Simulation summary

Compound & Symmetry & System & Functional & Remark & Result & measured \\
\hline
RbBaHgBi & F-43m & - & r²SCAN & - & hole mass (harmonic mean over directions) 0.406 m_e & - \\
Pt2PdAl & P4/mbm & neutral Pd on the Al site (Pd_Al), 32-site supercell, all Δμ = 0 relative to the elemental phases & GGA-PBEsol & - & defect formation energy 3.3 eV & - \\
Na2Li2HfO4 & C2/m & neutral O vacancy (4-fold site), 27-atom cell, from the pure elements & GGA-PBEsol & - & defect formation energy 6.2 eV & - \\
cesium potassium antimonide & Fm-3m & - & HSE & - & calculated smallest direct gap 1.530 eV & band gap 1.0 eV (cubic, AlCu2Mn type, p-type) \\
Rb2AgNbS4 & Fddd & (100)-oriented surface, film thickness 5.8 Å & GGA-PBEsol & - & surface energy 1.0 J/m² & - \\
InCu3O2 & Cmce & (110)-oriented surface, film thickness 6.9 Å & HSEsol & - & electron affinity 4.0 eV & - \\
CrHg5O6 & C2/c & Ga-for-Hg substitution (Ga_Hg) (site 1 of 3), on 1 of 10 sublattice sites & HSE & doubtful: it includes the strain energy of another functional's geometry & substitution energy -2.7 eV & - \\
Hg4ZnSe2Te3 & R3m & (11-20) surface, 4.4 Å film & r²SCAN & - & electron affinity 3.8 eV & - \\
K2NaI3 & Immm & (100)-oriented surface, film thickness 9.5 Å & GGA-PBEsol & - & electron affinity 2.1 eV & - \\
Ta2Mo9 & P-1 & - & r²SCAN & - & density of states within about 0.4 eV of the Fermi level 0.481 states/eV per atom & - \\
MgRh2 & Fd-3m & Pt-for-Rh substitution (Pt_Rh), on 1 of 16 sublattice sites & v2-sregTM & - & density of states within about 0.4 eV of the Fermi level 0.929 states/eV per atom & - \\
chalcopyrite silver aluminium selenide & - & Cr-for-Ag substitution (Cr_Ag), on 1 of 10 sublattice sites & HSE & doubtful & calculated widest gap near the Fermi level 1.020 eV & undoped AgAlSe2 (I-42d): band gap 2.55 eV \\
SrLa4Te5 & I4/mmm & (100)-oriented surface, film thickness 6.8 Å & HSE & - & work function 2.7 eV & - \\
Cs2RbNbOF5 & I4mm & (100)-oriented surface, film thickness 6.6 Å & HSE & - & work function 1.9 eV & - \\
Pb8S3Se3Te2 & Pm & neutral Pb-site vacancy (V_Pb) (site 3 of 8), 32-site supercell, all Δμ = 0 relative to the elemental phases & GGA-PBEsol & - & defect formation energy 2.1 eV & - \\
HgZn5S4Te2 & R3 & neutral Hg on the S site (Hg_S) (site 1 of 2), 24 atoms/cell & GGA-PBEsol & - & mean outward shift of the defect site's first shell of neighbours 0.215 Å; largest shift of a host atom 1.269 Å & - \\
In3P2As & P63mc & (10-10)-oriented surface, film thickness 7.3 Å & mBEEF & - & electron affinity 4.1 eV & - \\
La2RuNi3 & R-3m & Ca substituting for La, 1 in 8 & GGA-PBEsol & - & density of states within about 0.4 eV of the Fermi level 0.831 states/eV per atom & - \\
RhCoCu2Al6 & P3m1 & - & optPBE-vdW & - & density of states within about 0.4 eV of the Fermi level 0.342 states/eV per atom & - \\
Ce5Si3 & I4/mcm & Ga-for-Si substitution (Ga_Si) (10-fold site), on 1 of 12 sublattice sites & r²SCAN & - & net spin moment of the cell 23 μB; largest spin moment on one atom 1.039 μB & - \\
Si8Ge3Sn5 & P1 & neutral Ge vacancy (next to 1 Si and 3 Sn), 32-atom cell, from the pure elements & r²SCAN & - & defect formation energy 2.0 eV & - \\
Chevrel-phase SrMo6Se8 & - & Te-for-Se substitution (Te_Se) (3-fold site), on 1 of 16 sublattice sites & GGA-PBEsol & - & substitution energy 1.1 eV & - \\
TiTa4W5 & P4/mmm & (110)-oriented surface, film thickness 6.8 Å & GGA-PBEsol & - & density of states within about 0.2 eV of the Fermi level 0.996 states/eV per atom & - \\
ScTiIr & P31m & W-for-Ti substitution (W_Ti), on 1 of 9 sublattice sites & BEEF-vdW & - & density of states within about 0.4 eV of the Fermi level 1.028 states/eV per atom & - \\
rubidium tetrachlorochromate(II) & I4/mmm & (100)-oriented surface, film thickness 7.4 Å & HSE & - & calculated band gap 2.2 eV & - \\
SrHf2N3 & C2/m & - & HSE & - & density of states within about 0.4 eV of the Fermi level 0.217 states/eV per atom & - \\
La4Al3InSe8 & Cm & - & r²SCAN & - & energy of formation -1.6 eV per atom & - \\
SrZnOTe & P63mc & - & GW (G0W0 from PBEsol) & - & calculated widest gap near the Fermi level 2.956 eV; calculated gap between filled and empty levels 2.956 eV & - \\
CaCo2BP & I4mm & (100)-oriented surface, film thickness 3.6 Å & r²SCAN & - & density of states within about 0.2 eV of the Fermi level 0.978 states/eV per atom & - \\
Si5C3 & P3m1 & (11-20)-oriented surface, film thickness 6.3 Å & GGA-PBEsol & - & density of states within about 0.2 eV of the Fermi level 0.234 states/eV per atom & - \\
Ga2AlB2As5 & R3m & (11-20)-oriented surface, film thickness 5.6 Å & r²SCAN & - & work function 5.2 eV & - \\
KTlInTiCl6 & R3 & - & LDA & - & density of states within about 0.4 eV of the Fermi level 0.430 states/eV per atom; spin polarisation near the Fermi level 87.74 %; largest spin moment on one atom 0.828 μB & - \\